r²SCAN run on BaVS2O8 (space group R-3), Cr substituting for V, 1 in 4 finished: calculated width of the largest electronic gap close to EF = 1.659 eV
r²SCAN run on orthorhombic Bi2SiO5 (space group Cmc21), Ge_{Bi} center, 1 out of 8 finished: calculated width of the largest electronic gap close to EF = 1.405 eV, calculated ε(lowest unoccupied) − ε(highest occupied) = 1.405 eV
LDA run on tetragonal Li2TlAsS4 (space group I-42m) finished: calculated width of the largest electronic gap close to EF = 1.315 eV, calculated ε(lowest unoccupied) − ε(highest occupied) = 1.315 eV
PBEsol run on monoclinic Ga6P5Sb (space group Cm) finished: calculated width of the largest electronic gap close to EF = 0.428 eV, calculated ε(lowest unoccupied) − ε(highest occupied) = 0.428 eV
HISS run on monoclinic AgNCO (space group P21/m), Ta_{Ag} center, 1 out of 8 (remark: doubtful) finished: calculated width of the largest electronic gap close to EF = 1.483 eV
MS-B86bl run on monoclinic H2CuSe2O6 (space group P21/c), Ag_{Cu} center, 1 out of 4 (remark: not the ground state; doubtful: the cells may be in different spin or electronic states, so their differences needn't come from the stated change) finished: calculated width of the largest electronic gap close to EF = 1.940 eV, calculated ε(lowest unoccupied) − ε(highest occupied) = 0.857 eV
HSE06+SOC run on monoclinic TeAsI (space group C2/m), v_{As}⁰ center, calculated in a cell of 36 atoms (remark: doubtful: the moment doesn't fit the electron count, so bands are partly filled on this k-mesh) finished: calculated width of the largest electronic gap close to EF = 0.537 eV, net spin magnetization integrated over the cell = 0.812 μB, maximum local spin moment = 0.363 μB, magnitude of the largest atomic orbital magnetic moment = 0.026 μB
r²SCAN run on tetragonal MgCu2SnS4 (space group I-42m), Ag_{Cu} center, with 12.5% silver finished: calculated width of the largest electronic gap close to EF = 0.618 eV, calculated ε(lowest unoccupied) − ε(highest occupied) = 0.618 eV; vs expt.: undoped MgCu2SnS4 (I-42m): band gap = 1.6 eV
HSE06 run on rhombohedral YCuF6 (space group R-3) finished: calculated width of the largest electronic gap close to EF = 5.346 eV, calculated ε(lowest unoccupied) − ε(highest occupied) = 4.113 eV, maximum local spin moment = 1.341 μB
DD-r2SCANH run on orthorhombic Ca2Ga2O5 (space group Ima2), S_{O} center (6-fold site), 1 out of 20 finished: calculated width of the largest electronic gap close to EF = 4.636 eV, calculated ε(lowest unoccupied) − ε(highest occupied) = 4.636 eV
DD-PBE0 run on hexagonal YGaO3 (space group P63cm) finished: calculated width of the largest electronic gap close to EF = 5.539 eV, calculated ε(lowest unoccupied) − ε(highest occupied) = 5.539 eV
r2SCAN+D3(BJ)-ATM run on trigonal In3Se2S (space group P3m1), In_{Se}⁰ center (site 4 of 4), calculated in a cell of 48 atoms (remark: doubtful: the moment doesn't fit the electron count, so bands are partly filled on this k-mesh) finished: calculated width of the largest electronic gap close to EF = 0.260 eV, calculated ε(lowest unoccupied) − ε(highest occupied) = 0.000 eV
HSE06 run on Sr2MgPoO6 (space group C2/m), Te substituting for Po, 1 in 4 (remark: doubtful: the cell isn't fully relaxed) finished: calculated width of the largest electronic gap close to EF = 3.076 eV, calculated ε(lowest unoccupied) − ε(highest occupied) = 3.076 eV
r²SCAN run on LiCaAlN2 (space group P21/c), Ag substituting for Ca, 1 in 8 finished: calculated width of the largest electronic gap close to EF = 2.671 eV, calculated ε(lowest unoccupied) − ε(highest occupied) = 0.147 eV
HSE06 run on WSTe, In substituting for W (6-fold site) in a sheet, 1 in 12 (remark: doubtful) finished: calculated width of the largest electronic gap close to EF = 0.561 eV, calculated ε(lowest unoccupied) − ε(highest occupied) = 0.561 eV
HSE06 run on orthorhombic Cd3ZnS3Se (space group Amm2), Au_{Cd} center (next to 2 S and 2 Se), 1 out of 12 finished: calculated width of the largest electronic gap close to EF = 0.871 eV, calculated ε(lowest unoccupied) − ε(highest occupied) = 0.433 eV, net spin magnetization integrated over the cell = 1 μB, maximum local spin moment = 0.246 μB
HSE06 run on monoclinic In3GaAl4As8 (space group Cm), Pb_{In} center (site 3 of 3), 1 out of 6 finished: calculated width of the largest electronic gap close to EF = 0.475 eV, calculated ε(lowest unoccupied) − ε(highest occupied) = 0.000 eV
DD-PBE0 run on Ga5Al2P7 (space group Cm), neutral P-on-Al antisite (site 1 of 2), 42-atom cell finished: calculated width of the largest electronic gap close to EF = 0.966 eV, calculated ε(lowest unoccupied) − ε(highest occupied) = 0.762 eV
DD-r2SCANH+SOC run on rutile GeO2 (space group P42/mnm) finished: calculated width of the largest electronic gap close to EF = 5.084 eV, calculated ε(lowest unoccupied) − ε(highest occupied) = 5.084 eV; vs expt.: optical gap = 5.35 eV (rutile, direct-allowed transition)
PBE0 run on rhombohedral La4Ti3O12 (space group R-3) finished: calculated width of the largest electronic gap close to EF = 5.328 eV, calculated ε(lowest unoccupied) − ε(highest occupied) = 5.328 eV; vs expt.: band gap = 3.9 eV (powder, diffuse reflectance)
TASK run on α-MoO3, Zr_{Mo} center, with 12.5% zirconium finished: calculated width of the largest electronic gap close to EF = 1.119 eV, calculated ε(lowest unoccupied) − ε(highest occupied) = 0.643 eV; vs expt.: undoped MoO3 (orthorhombic alpha-MoO3, Pnma): band gap = 3.2 eV
HSE06 run on Ga2Te5, ultrathin sheet finished: calculated width of the largest electronic gap close to EF = 1.470 eV, calculated ε(lowest unoccupied) − ε(highest occupied) = 1.470 eV
HSE06 run on KGdTe2 (space group R-3m), neutral H interstitial, 28-atom cell (remark: doubtful: the run may have ended in a false, metastable or unconverged electronic or spin state) finished: calculated width of the largest electronic gap close to EF = 1.084 eV, calculated ε(lowest unoccupied) − ε(highest occupied) = 1.084 eV, net spin magnetization integrated over the cell = 50 μB
r²SCAN run on monoclinic Mn4SnO8 (space group C2/m) (remark: not the ground state) finished: calculated width of the largest electronic gap close to EF = 0.596 eV, calculated ε(lowest unoccupied) − ε(highest occupied) = 0.596 eV